First-principles data

When S substituting for Te (3-fold site) in hexagonal Sb2Te (P-3m1) (1 in 12) is calculated with HSE06+D3(BJ) (remark: doubtful), the density of states within about 0.4 eV of the Fermi level is 0.136 states/eV per atom. We ran optB88-vdW on a 2D form of AuAsTe (Pca2<sub>1</sub>) (1 layer) and found that its ionization potential is 4.83 eV. We ran DFT-PBEsol on the point defect Re<sub>Fe</sub> (6-fold site) in magnetite (Fe<sub>3</sub>O<sub>4</sub>) (16.7% Re) (remark: doubtful) and found that its density of states within about 0.4 eV of the Fermi level is 0.738 states/eV per atom, its spin polarisation near the Fermi level is -78.73 %, its net spin moment of the cell is 19 μB and its largest spin moment on one atom is 3.491 μB. When the (1 0 0) surface plane of RbAgGaF<sub>6</sub> (C2) (5.7 Å film) is calculated with DFT-PBEsol, the density of states within about 0.2 eV of the Fermi level is 0.618 states/eV per atom. When a neutral Li interstitial in GaAl7P8 (P3m1) (48-atom cell) is calculated with DFT (r2SCAN), the largest shift of a host atom is 0.127 Å. When Cd substituting for In in In6Ga2PtO8 (Fm-3m) (1 in 12) is calculated with LC-ωPBE, the computed widest gap near the Fermi level is 4.698 eV, the net spin moment of the cell is 1 μB and the largest spin moment on one atom is 0.083 μB. We ran DFT (r2SCAN) on the point defect v<sub>Mo</sub> (q = 0) in V<sub>2</sub>MoB<sub>6</sub> (P6/mmm) (54-atom cell, from the pure elements) and found that its formation energy is 0.33 eV. When the point defect Sn<sub>Si</sub> in SiP (P-3m1) (1 in 18) is calculated with HSE06+D3(BJ), the computed widest gap near the Fermi level is 0.965 eV and the computed gap between filled and empty levels is 0.965 eV. In experiments on undoped SiP (Cmc21), the band gap is 1.71 eV. When the point defect V<sub>Se</sub> (q = 0) (4-fold site) in a sheet of YHSe<sub>2</sub> (32-atom cell) is calculated with r2SCAN+D3(BJ)-ATM (remark: doubtful), the ionization potential is 4.61 eV. We ran DFT-PBEsol on the point defect V<sub>Pd</sub> (q = 0) in SrPdTe (P6<sub>3</sub>/mmc) (24-atom cell, from the pure elements) and found that its formation energy is 0.15 eV. We ran r2SCAN+SOC on Ta4CoSi (I422) and found that its density of states within about 0.4 eV of the Fermi level is 0.781 states/eV per atom. We ran DFT-PBEsol on the (100) surface of SrAu2Al2 (I4/mmm) (8.6 Å film) and found that its work function is 3.77 eV.